{"formula": "tetragonal BaMg2F6", "sg": "P4/mmm, #123", "xc": "r²SCAN", "E_form [eV per atom]": -3.9}
{"formula": "Bi3AsTe6", "sg": "R3m", "xc": "r²SCAN", "E_form [eV per atom]": -0.2}
{"formula": "orthorhombic KAg2NbSe4", "sg": "Ama2, #40", "xc": "r2SCAN+rVV10", "E_form [eV per atom]": -0.7}
{"formula": "monoclinic Cu2HgSiTeS3", "sg": "Cm, #8", "xc": "r²SCAN", "E_form [eV per atom]": -0.4}
{"formula": "orthorhombic Ba3Pd6Pb5", "sg": "Immm, #71", "xc": "r²SCAN", "E_form [eV per atom]": -0.6}
{"formula": "cubic gallium(III) phosphide", "xc": "HSEsol", "E_form [eV per atom]": -0.5, "experimental value": "formation enthalpy -24.4 kcal/mol (sphalerite, 298 K, dissociation pressure)"}
{"formula": "LiEr4Ge4", "sg": "Pnma", "xc": "r²SCAN", "E_form [eV per atom]": -0.9}
{"formula": "monoclinic RuIn2Sn2", "sg": "C2/m, #12", "xc": "r2SCAN+rVV10", "E_form [eV per atom]": 0.0}
{"formula": "Hf5TaFe6", "sg": "Cmmm", "xc": "r²SCAN", "E_form [eV per atom]": -0.1}
{"formula": "triclinic Na2Mg5Si4O14", "sg": "P-1, #2", "xc": "r2SCAN+U", "E_form [eV per atom]": -3.0}
{"formula": "Cu3In2", "sg": "P-3m1", "xc": "r²SCAN", "E_form [eV per atom]": 0.0}
{"formula": "orthorhombic RbCu2TaS4", "sg": "Ama2, #40", "xc": "HSE06", "E_form [eV per atom]": -1.0}
{"formula": "tetragonal AlGe2As", "sg": "I-42d, #122", "xc": "r2SCAN+rVV10", "E_form [eV per atom]": 0.0}
{"formula": "monoclinic PdTi2Se4", "sg": "C2/m, #12", "xc": "r2SCAN+rVV10", "E_form [eV per atom]": -1.1}
{"formula": "monoclinic Pd6Ag3Te", "sg": "C2/m, #12", "xc": "r²SCAN", "E_form [eV per atom]": -0.1}
{"formula": "Y4PtGa3", "sg": "Imm2", "xc": "r²SCAN", "E_form [eV per atom]": -0.9}
{"formula": "orthorhombic Y2AuGe", "sg": "Amm2, #38", "xc": "r²SCAN", "E_form [eV per atom]": -1.0}
{"formula": "tetragonal Cd2AsI", "sg": "I-42d, #122", "xc": "r²SCAN", "E_form [eV per atom]": -0.4}
{"formula": "orthorhombic Ag2SnTeSe2", "sg": "Cmc21, #36", "xc": "r2SCAN+rVV10", "E_form [eV per atom]": -0.2}
{"formula": "monoclinic BaPd2S4", "sg": "P21/m, #11", "xc": "r2SCAN+rVV10", "E_form [eV per atom]": -1.0}
{"formula": "orthorhombic Er5Pt2Tl4", "sg": "Pbam, #55", "xc": "r²SCAN", "E_form [eV per atom]": -0.8}
{"formula": "orthorhombic Si2ON2 (disilicon dinitride oxide)", "sg": "Cmc21, #36", "xc": "r2SCAN+rVV10", "E_form [eV per atom]": -1.9, "experimental value": "formation enthalpy -888 kJ/mol, or -1.84 eV/atom (powder, 298.15 K, Knudsen-cell mass spectrometry)"}
{"formula": "hexagonal Ca3SbBO3", "sg": "P63/mmc, #194", "xc": "r²SCAN", "E_form [eV per atom]": -2.6}
{"formula": "BaPdSb2", "sg": "Cmcm", "xc": "r²SCAN", "E_form [eV per atom]": -0.9}